{"compound": "tetradymite-type Sb2SeTe2", "system": "biaxially strained by +1.6% in the (0001) plane, cell otherwise fixed", "method": "PBE+D3(BJ)", "lowest q = 0 optical phonon frequency ν_opt (minus sign if imaginary) [cm^-1]": 46.92}
{"compound": "CuLi2Sb", "space_group": "Fm-3m", "system": "on the lattice of NaLi2Sb", "method": "PBEsol", "lowest q = 0 optical phonon frequency ν_opt (minus sign if imaginary) [cm^-1]": -62.60}
{"compound": "Cu3NiAl4", "space_group": "R3, no. 146", "method": "EAM (force field)", "lowest q = 0 optical phonon frequency ν_opt (minus sign if imaginary) [cm^-1]": 67.85}
{"compound": "hexagonal La2O3", "space_group": "P-3m1, no. 164", "system": "+0.5% equibiaxial strain in (0001)", "measured": "unstrained La2O3 (P-3m1): electronic permittivity = 4 (from refractive index squared)", "method": "PBE", "lowest q = 0 optical phonon frequency ν_opt (minus sign if imaginary) [cm^-1]": 97.70, "one-third of the trace of the high-frequency dielectric tensor": 4.761}
{"compound": "CoRuGeSi", "space_group": "Pmn21, no. 31", "method": "SevenNet-0 (machine-learned potential)", "lowest q = 0 optical phonon frequency ν_opt (minus sign if imaginary) [cm^-1]": 78.15}
{"compound": "chalcopyrite ZnSnSb2", "system": "+1.6% uniaxial deformation along [001]", "method": "PBEsol", "lowest q = 0 optical phonon frequency ν_opt (minus sign if imaginary) [cm^-1]": 43.87}
{"compound": "Cr2Tl", "space_group": "I4/mmm, no. 139", "system": "biaxially strained by +3% in the (001) plane, cell otherwise fixed", "method": "PET-MAD-S 1.6 (machine-learned potential)", "lowest q = 0 optical phonon frequency ν_opt (minus sign if imaginary) [cm^-1]": -43.75}
{"compound": "Ba4Te3Se", "space_group": "Pm-3m", "method": "PBEsol", "lowest q = 0 optical phonon frequency ν_opt (minus sign if imaginary) [cm^-1]": 41.15, "one-third of the trace of the high-frequency dielectric tensor": 6.141, "n_avg (long-wavelength limit, mean over directions)": 2.478, "birefringence n∥ − n⊥ relative to the optic axis": 0.000}
{"compound": "SnPtS4", "space_group": "P2/m", "system": "-0.5% biaxial strain in the (100) plane", "method": "PET-OMat-S+D3(BJ) (machine-learned potential)", "lowest q = 0 optical phonon frequency ν_opt (minus sign if imaginary) [cm^-1]": 102.0}
{"compound": "HfSiO4", "space_group": "I41/amd", "method": "r2SCAN", "lowest q = 0 optical phonon frequency ν_opt (minus sign if imaginary) [cm^-1]": 145.0}
{"compound": "PtCuCo", "space_group": "F-43m, no. 216", "method": "PET-OMat-S (machine-learned potential)", "lowest q = 0 optical phonon frequency ν_opt (minus sign if imaginary) [cm^-1]": 133.8}
{"compound": "Hf3SiO8", "space_group": "P-4m2, no. 115", "method": "PBEsol", "lowest q = 0 optical phonon frequency ν_opt (minus sign if imaginary) [cm^-1]": -241.2, "one-third of the trace of the high-frequency dielectric tensor": 5.183, "n_avg (long-wavelength limit, mean over directions)": 2.276}
{"compound": "MnCuTi2O6", "space_group": "R3, no. 146", "method": "PET-OMat-S (machine-learned potential)", "lowest q = 0 optical phonon frequency ν_opt (minus sign if imaginary) [cm^-1]": -156.3}
{"compound": "SnSi5", "space_group": "Imm2, no. 44", "method": "GFN1-xTB (tight binding)", "lowest q = 0 optical phonon frequency ν_opt (minus sign if imaginary) [cm^-1]": 74.40}
{"compound": "MoS2", "system": "sheet, uniaxial Δa/a0 = -2%, with a the shortest lattice vector", "method": "PBE", "lowest q = 0 optical phonon frequency ν_opt (minus sign if imaginary) [cm^-1]": 276.6}
{"compound": "Hg2SeTe", "space_group": "R3m, no. 160", "system": "under 6 GPa pressure", "method": "Stillinger-Weber (force field)", "lowest q = 0 optical phonon frequency ν_opt (minus sign if imaginary) [cm^-1]": 40.58}
{"compound": "LiAg2SbI6", "space_group": "P4/m, no. 83", "method": "SevenNet-l3i5+D3(BJ) (machine-learned potential)", "lowest q = 0 optical phonon frequency ν_opt (minus sign if imaginary) [cm^-1]": -56.32}
{"compound": "Cu2SiO3", "space_group": "Cmc21, no. 36", "method": "SevenNet-l3i5 (machine-learned potential)", "lowest q = 0 optical phonon frequency ν_opt (minus sign if imaginary) [cm^-1]": 58.08}
{"compound": "CaZnO2", "space_group": "P-4m2", "method": "PBEsol", "lowest q = 0 optical phonon frequency ν_opt (minus sign if imaginary) [cm^-1]": 185.6}
{"compound": "cristobalite-type BPO4", "space_group": "I-4, no. 82", "measured": "electronic permittivity = 2.7 (tetragonal I-4, single crystal, in the basal plane, 300 K, FTIR reflectivity), refractive index = 1.597 (high-cristobalite type, at 589 nm, mean index), size of the birefringence = 0.0056 (at 589 nm)", "method": "r2SCAN", "lowest q = 0 optical phonon frequency ν_opt (minus sign if imaginary) [cm^-1]": 238.3, "one-third of the trace of the high-frequency dielectric tensor": 2.529, "n_avg (long-wavelength limit, mean over directions)": 1.590, "birefringence n∥ − n⊥ relative to the optic axis": 0.007}
{"compound": "CdZnSSe", "space_group": "P3m1, no. 156", "system": "under 4 GPa pressure", "method": "PBE", "lowest q = 0 optical phonon frequency ν_opt (minus sign if imaginary) [cm^-1]": 25.15}
{"compound": "Pb2SnTiO6", "space_group": "Amm2, no. 38", "method": "SevenNet-l3i5 (machine-learned potential)", "lowest q = 0 optical phonon frequency ν_opt (minus sign if imaginary) [cm^-1]": 42.85}
{"compound": "Sn2ZnO3", "space_group": "Immm, no. 71", "method": "MACE-MPA-0 (machine-learned potential)", "lowest q = 0 optical phonon frequency ν_opt (minus sign if imaginary) [cm^-1]": -97.23}
{"compound": "ScInNb2O8", "space_group": "P2, no. 3", "method": "MACE-MPA-0 (machine-learned potential)", "lowest q = 0 optical phonon frequency ν_opt (minus sign if imaginary) [cm^-1]": 115.4}